Simulation summary

| crystal | space group | system | theory | remark | result | expt. |
|---|---|---|---|---|---|---|
| ordered Hg0.25Zn0.75O | P3m1 | - | SevenNet-0 (machine-learned potential) | - | G_VRH 25.38 GPa; Hill-averaged Young's modulus 70.90 GPa; elastic tensor component C11 144.2 GPa; elastic tensor component C12 93.12 GPa; elastic tensor component C13 90.19 GPa; elastic tensor component C33 205.4 GPa | - |
| OsSe2 | Pnnm | - | PET-MAD-S 1.6 (machine-learned potential) | - | G_VRH 106.5 GPa; Hill-averaged Young's modulus 263.2 GPa; ν_VRH 0.236; polycrystalline P-wave velocity 5.449 km s⁻¹; speed of sound (shear waves, polycrystal) 3.204 km s⁻¹; θ_D from the mean sound velocity 399.2 K | - |
| Sr6N2BiSb | Fm-3m | - | PET-OMAD-S (machine-learned potential) | - | G_VRH 43.68 GPa; Hill-averaged Young's modulus 102.1 GPa; elastic tensor component C11 113.0 GPa; elastic tensor component C12 20.45 GPa; elastic tensor component C44 42.02 GPa; ν_VRH 0.169 | - |
| ordered ZnS0.5Se0.25Te0.25 | P3m1 | - | MACE-MPA-0 (machine-learned potential) | - | G_VRH 22.94 GPa; Hill-averaged Young's modulus 60.32 GPa; elastic tensor component C11 85.13 GPa; elastic tensor component C12 42.63 GPa; elastic tensor component C13 31.01 GPa; elastic tensor component C33 110.7 GPa | - |
| ordered In0.2Ga0.8As | R3m | - | GFN1-xTB (tight binding) | - | G_VRH 26.46 GPa; Hill-averaged Young's modulus 68.92 GPa; elastic tensor component C11 97.08 GPa; elastic tensor component C12 39.47 GPa; elastic tensor component C13 35.18 GPa; elastic tensor component C33 110.0 GPa | - |
| AlBNAs | P-6m2 | on the lattice of AlBNP | LDA | - | G_VRH 43.00 GPa; Hill-averaged Young's modulus 113.6 GPa; elastic tensor component C11 490.9 GPa; elastic tensor component C12 218.0 GPa; elastic tensor component C13 14.43 GPa | - |
| wurtzite HgTe | - | - | WC | doubtful | G_VRH 12.67 GPa; Hill-averaged Young's modulus 34.50 GPa; elastic tensor component C11 59.09 GPa; elastic tensor component C12 37.00 GPa; elastic tensor component C13 27.31 GPa; elastic tensor component C33 72.34 GPa | HgTe (F-43m): shear modulus = 14.6 GPa (290 K, Hill average from single-crystal stiffnesses), Young's modulus = 39.4 GPa (290 K, Hill average from single-crystal stiffnesses) |
| MnCoFe2 | P4/mmm | - | MACE-MPA-0 (machine-learned potential) | - | G_VRH 56.61 GPa; Hill-averaged Young's modulus 145.5 GPa; elastic tensor component C11 240.2 GPa; elastic tensor component C12 -9.32 GPa; elastic tensor component C13 95.71 GPa; elastic tensor component C33 183.5 GPa | - |
| γ-Ge3N4 | Fd-3m | - | optB88-vdW | - | G_VRH 153.4 GPa; Hill-averaged Young's modulus 364.6 GPa; elastic tensor component C11 323.3 GPa; elastic tensor component C12 131.1 GPa; elastic tensor component C44 209.8 GPa | shear modulus = 188 GPa (laser ultrasonics) |
| AlN | Fm-3m | - | MACE-MPA-0 (machine-learned potential) | - | G_VRH 222.4 GPa; Hill-averaged Young's modulus 514.1 GPa; ΔE relative to the WZ phase 173.4 meV per atom | AlN (P63mc): shear modulus = 137 GPa (ceramic, 298 K), Young's modulus = 300 GPa (technical ceramic, density 3.0 g/cm3) |
| Al6P5As | Pmm2 | - | GFN1-xTB (tight binding) | - | G_VRH 36.15 GPa; Hill-averaged Young's modulus 92.48 GPa | - |
| ordered Sn0.5Ge0.5S0.25Te0.75 | Cm | - | PET-MAD-S 1.6 (machine-learned potential) | - | G_VRH 19.65 GPa; Hill-averaged Young's modulus 47.83 GPa | - |